With PET-OMat-S (machine-learned potential), we obtain for Rh2O3(II)-type In2O3 ((010) plane strained biaxially by -1.5%) a volume of 12.6 Å³ per atom. Experiment gives unstrained In2O3 (R-3c) a volume of 12.61 Å³/atom (diffraction).
With r2SCAN, we obtain for Pb2AlNbO6 [Fm-3m] (+3.6% shear strain between [001] and [110]) an energy relative to the unstrained cell of 5.632 meV/atom and a shear stress of 4.151 GPa.
With PBEsol, we obtain for Li4AgAu3S4 [C2/m] a volume of 18.6 Å³ per atom.
Calculations on CoLaSi2 [Cmcm] with PBEsol yield a volume of 17.4 Å³ per atom.